Within rVV10, ordered TiS₀.₄Se₁.₂Te₀.₄ (space group P3m1) is found to have a density of states within about 0.4 eV of the Fermi level of 0.483 states/eV per atom.

Within TASK, Al₄NPAs₂ (space group P4̄m2) is found to have a hole mass (harmonic mean over directions) of 0.370 m_e.

LaK₂RbBr₆ (space group R3) was studied in M05, where its calculated smallest direct gap equals 6.647 eV.

Within RPA@r2SCAN, PbBaSr₂S₄ (space group P2/m) is found to have an energy of formation of -2.06 eV per atom.

Within PET-OMat-S (machine-learned potential), HgCd₃Mg₂Se₆ (space group P3m1) is found to have a volume of 29.0 Å³ per atom.

Within PET-OMat-S (machine-learned potential), AgInZrSe3 (space group P21/m) (remark: without LO-TO splitting) is found to have a top optical phonon of 221 cm⁻¹.

RbIrS2 (space group R-3m) was studied in vdW-DF3-opt1, where its hole mass (harmonic mean over directions) equals 0.802 m_e.

Ba2HfTaO6 (space group Fm-3m) was studied in PBEsol, where its volume equals 13.9 Å³ per atom.

Al₅HfTaTi (space group P4/mmm) was studied in PET-OMat-S (machine-learned potential), where its energy of formation equals -0.33 eV per atom.

Within PBEsol, PtPd₃Sc₂ (space group R3̄m) (on the lattice of Sc2Co3Pt) is found to have a calculated band gap of 0.00 eV.

Cu₅Os (space group Cmmm) was studied in r2SCAN+rVV10, where its volume equals 11.8 Å³ per atom.

Within HSE06, Ga₅AuTe₈ (space group P4̄2m) is found to have a calculated band gap of 0.89 eV.

Mg3ZnSeTe3 (space group Cm) was studied in r2SCAN+rVV10+SOC (remark: doubtful: it includes the strain energy of another functional's geometry), where its energy of formation equals -0.96 eV per atom.

Within r2SCAN+D3(BJ), MoTiS₂Te₂ (space group P3m1) is found to have a lattice constant a of 3.438 Å, a lattice constant c of 13.06 Å, a density of 5.752 g/cm³, a mean distance to the nearest neighbour of 2.527 Å, a shortest distance from Mo to its first shell of neighbours of 2.447 Å and a longest distance from Mo to its first shell of neighbours of 2.720 Å.

Within PBEsol, PdPtMg₂ (space group P4/mmm) is found to have a density of states within about 0.2 eV of the Fermi level of 0.218 states/eV per atom, a mean Fermi velocity of 11.11 10⁵ m/s, a shear modulus (Hill average) of 53.46 GPa, a Young's modulus (Hill average) of 139.9 GPa, an elastic constant C11 of 195.7 GPa and an elastic constant C12 of 67.95 GPa.

AuIr₂Mg₆ (space group P3̄m1) was studied in SCAN, where its energy of formation equals -0.44 eV per atom.

Within LDA, SnZr3STe7 (space group P3m1) (-1.2% biaxial strain in the (0001) plane) is found to have a density of states within about 0.4 eV of the Fermi level of 0.378 states/eV per atom.

Within vdW-DF3-opt1, half-Heusler BiRhZr is found to have a calculated band gap of 1.05 eV.

ordered Cd₀.₇₅Zn₀.₂₅S₀.₁₂₅Se₀.₈₇₅ (space group P3m1) (+3% biaxial strain in the (0001) plane) was studied in MACE-MPA-0 (machine-learned potential), where its energy relative to the unstrained cell equals 11.97 meV/atom and its mean in-plane stress, positive in tension equals 2.209 GPa.

Within r2SCAN+rVV10, WTaS₃Te (space group P3m1) is found to have an energy of formation of -0.88 eV per atom.

Within LDA, InZnPtMg (space group F4̄3m) is found to have an energy of formation of -0.37 eV per atom.

Hg₂ZnMg₃O₆ (space group Pm) was studied in SevenNet-l3i5+D3(BJ) (machine-learned potential), where its energy of formation equals -1.73 eV per atom.

Within PBEsol, Be₃CdSe₃Te (space group R3m) is found to have a static permittivity of 9.5.

GaGeIO6 (space group P312) (on the lattice of GaPbIO6) was studied in r2SCAN, where its calculated smallest direct gap equals 2.514 eV.

Within r2SCAN+D3(BJ), ThCs₂Br₅I (space group I4mm) is found to have an energy of formation of -2.22 eV per atom.

BaNiGe (space group P4/nmm) was studied in rSCAN, where its calculated band gap equals 0.00 eV.

BeCN₂ (space group I4̄m2) (+1.5% biaxial strain in the (001) plane) was studied in HSE06+BSE, where its binding energy of the lowest direct exciton equals 1.265 eV and its refractive index at 589 nm with excitons equals 1.995.

Within PBEsol, Al₂CaC₂ (space group P3̄m1) is found to have a static permittivity of 19.6.

Within r2SCAN+D3(BJ), LaCaAsTe (space group R3m) is found to have a volume of 30.6 Å³ per atom.

SnHgK₂Se₄ (space group I4̄2m) (-1.5% biaxial strain in the (001) plane) was studied in PET-MAD-S 1.6 (machine-learned potential), where its volume equals 28.3 Å³ per atom. In the lab, unstrained SnHgK2Se4 (I-42m) shows a volume of 28.27 Å³/atom (diffraction).

AuBa₂P (space group Fm3̄m) was studied in PBEsol, where its calculated band gap equals 0.57 eV.

Within PBEsol, Al₃RuTa₂ (space group R3̄m) is found to have a lowest optical phonon at the zone centre (negative if imaginary) of 85.37 cm⁻¹, a resistivity from phonons at 300 K (in the basal plane) of 45.88 μΩ cm, a resistivity from phonons at 300 K (along c) of 61.08 μΩ cm, an electron-phonon coupling constant λ of 0.707 and an electrons' mean free path at 300 K of 2.837 nm.